Simulation summary

Formula & Space group & System & expt. & Method & Remark & Result \\
\hline
Cu3AsS3 & R3c & temperature: 300 & - & Boltzmann equation in r2SCAN+rVV10 & - & average phonon linewidth-to-frequency ratio at room temperature from the Boltzmann transport equation with r2SCAN 8.46 % \\
Al2 Pd1 Rh1 & Fm-3m, no. 225 & (110) surface & - & GGA-PBEsol & - & specific surface energy 1.51 J/m^2 \\
β-Hg & I4/mmm & - & - & vdW-DF-cx & - & total magnetic moment per atom 0.00 μB per atom \\
ZnO2 & Pa-3 & - & ZnO2 (Pa-3): band gap = 4.6 eV (nanostructure, optical absorption) & HSE06 & - & computed VBM–CBM gap 4.52 eV \\
SrNiH3 & P63/mmc & - & - & r²SCAN & - & photon-energy span of the optically clear window above the lowest-lying plasmon mode 0.00 eV; CIE 1976 a,b chroma 9; L* value 61; red–green coordinate a* -9; b* component in CIE L*a*b* color space -2; smallest eigenvalue of the plasma frequency tensor 1.17 eV \\
C3 Ga1 In1 Ti5 & R3m, no. 160 & spin-orbit: if heavy & - & r²SCAN & - & r2SCAN resistivity of a square wire of width 8 nm at room temperature, including any spin-orbit correction 20.5 μΩ cm \\
Al1 As3 K1 Li1 Na4 & P-1, no. 2 & - & - & r²SCAN & - & formation energy ΔEcp relative to the most competing phases 50 meV/atom \\
Ca3YO4 & R-3m & - & - & r²SCAN & - & shear modulus μ 87 GPa; tensile modulus 212 GPa \\
Al2 Au1 Hg1 Li1 Mg3 O8 & P2/m, no. 10 & - & - & r2SCAN+rVV10 & - & total magnetic moment per atom 0.00 μB per atom \\
Cs2CuVTe3S & P-1 & - & - & r²SCAN & - & cell volume per atom 36.5 Å^3/atom \\
Ca1 Fe2 Na3 O12 P3 & P-1, no. 2 & - & - & r2SCAN+U & - & bulk modulus B 90 GPa \\
Ge1 Tc1 & P2_13, no. 198 & spin-orbit: if heavy & - & r²SCAN & - & ω_log (r2SCAN, with any SOC correction) 17.3 meV; r2SCAN London penetration depth λL in the clean limit, including any SOC correction 85 nm; ξ0 (clean limit, r2SCAN + any SOC correction) 96 nm; r2SCAN Fermi-surface spread of the superconducting gap Δk, including any spin-orbit correction 31 %; product λ⟨ω²⟩ of EPC constant and mean square phonon frequency in r2SCAN, with any SOC correction 222 meV² \\
B1 Li1 & R-3m, no. 166 & spin-orbit: if heavy & - & anisotropic Eliashberg theory in r2SCAN & - & anisotropic Eliashberg Tc (r2SCAN, with any spin-orbit correction) 19.4 K \\
F2 O2 Sc1 Y1 & P2_1, no. 4 & - & - & r²SCAN & - & cell volume per atom 12.8 Å^3/atom \\
Ag2 O3 Pt1 & Cm, no. 8 & (010) surface & - & r²SCAN & - & VBM depth below vacuum 5.80 eV \\
AgBi4Cu3O4S4 & P-42m & - & - & r2SCAN+rVV10 & - & cell volume per atom 16.3 Å^3/atom \\
Co3 O6 Rh1 & R3, no. 146 & - & - & DD-r2SCANH with spin-orbit coupling & - & DD-r²SCANH direct–fundamental gap difference Eg,dir − Eg 0.09 eV \\
Rh2O3(II) & - & (211) surface & - & r²SCAN & - & specific surface energy 1.96 J/m^2 \\
P1 Si1 & I4/m, no. 87 & - & - & time-dependent r2SCAN & - & main EELS peak energy (TDDFT) 17.9 eV \\
Pd1 Pt2 Te3 & P6_3/mmc, no. 194 & - & - & r2SCAN, intrinsic part, bands filled at 300 K & - & spin Hall conductivity (r2SCAN) 169 ħ/e S/cm; r²SCAN intrinsic SHC for a spin current polarized along its flow direction 276 ħ/e S/cm \\
O10 Sb1 V3 & Pc, no. 7 & - & - & r2SCAN+rVV10 & - & cell volume per atom 12.9 Å^3/atom \\
As2 Mg1 P2 & P4_12_12, no. 92 & temperature: 900, bands: hse06, carriers: electrons, doping: 19 & - & AMSET without the carriers' screening of phonons (r2SCAN's bands fitted to HSE06's, with spin-orbit coupling) & - & μe (AMSET, 900 K) 15 cm²/(V s); μe (AMSET, 900 K, second-best axis) 18 cm²/(V s); polar optical phonon (POP) fraction of intrinsic electron scattering at 900 K 92 %; electron POP scattering rate at 900 K (undoped crystal) 81.3 per ps; AMSET-calculated mobility at 900 K for an electron concentration of 10¹⁹ cm⁻³ 12 cm²/(V s); n-type electrical conductivity from AMSET at a carrier density of 10¹⁹ cm⁻³ and T = 900 K 20 S/cm \\
In3 S4 & Fd-3m, no. 227 & - & - & r2SCAN+rVV10 & - & ρ_calc 4.72 g/cm^3; formation energy ΔEcp relative to the most competing phases 72 meV/atom; cohesive energy per atom 3.57 eV per atom; electronic DOS g(EF) 0.31 per eV per atom \\
As1 Hf1 & R3m, no. 160 & - & - & r2SCAN+rVV10 & - & cell volume per atom 19.6 Å^3/atom \\
Al1 Ga2 Mn1 Ni4 & R-3m, no. 166 & (01-18) surface & - & r²SCAN & - & workfunction 4.75 eV \\
Mo1 Si1 Ti2 & Ama2, no. 40 & (131) surface & - & r²SCAN & - & specific surface energy 2.16 J/m^2 \\
Hg2Zn3Se5 & Imm2 & bands: hse06, direction: fastest, kelvin: 300, field: 100, length: 50, deformation: 0.63 & - & ensemble Monte Carlo (on r2SCAN's valleys corrected by HSE06, with an input set by hand) & with an input chosen by hand & peak electron drift velocity 1.87 10⁷ cm/s; electric field to reach 90% of the maximum electron drift velocity 13 kV/cm; field strength at which the electron drift velocity vd peaks 17 kV/cm; relative decrease in electron velocity between the peak-velocity field and twice that field 34 %; average electron velocity over the first 50 nm at 100 kV/cm 4.33 10⁷ cm/s; Monte Carlo electron mobility along the field 1300 cm²/(V s) \\
Au3 K1 Si2 Sn1 Te6 & R3, no. 146 & - & - & r2SCAN+rVV10 & - & bulk modulus B 18 GPa \\
O1 Tl2 & Fd-3m, no. 227 & - & O1 Tl2 (R-3m): density = 10.45 g/cm³, cohesive energy = 2.69 eV per atom (heats of formation) & r²SCAN & - & ρ_calc 10.27 g/cm^3; formation energy ΔEcp relative to the most competing phases 18 meV/atom; cohesive energy per atom 2.98 eV per atom \\
Be1 Cd4 Se5 & I-4, no. 82 & - & - & AMSET without the carriers' screening of phonons (r2SCAN's bands fitted to HSE06's, with spin-orbit coupling) & - & relative contribution of polar optical phonons to hole scattering in the pure crystal at 600 K 96 %; best-to-worst-axis S²σ ratio at 600 K from AMSET, at the hole concentration that maximises the best-axis S²σ 1.0; maximum p-type power factor along the best axis at 600 K from AMSET 8.8 μW/(cm K²); electrical conductivity σ computed with AMSET for 10¹⁹ cm⁻³ hole doping at 600 K 15 S/cm; hole mobility at p = 10¹⁹ cm⁻³ and 600 K (AMSET) 10 cm²/(V s) \\
KBeAlAs2 & I-4m2 & temperature: 300 & - & r2SCAN+rVV10 & - & c-axis lattice thermal conductivity at room temperature from the Boltzmann transport equation with r2SCAN 1.45 W/m·K \\
V2CH2 & P-3m1, no. 164 & - & - & GGA-PBEsol & - & bulk modulus B 233 GPa \\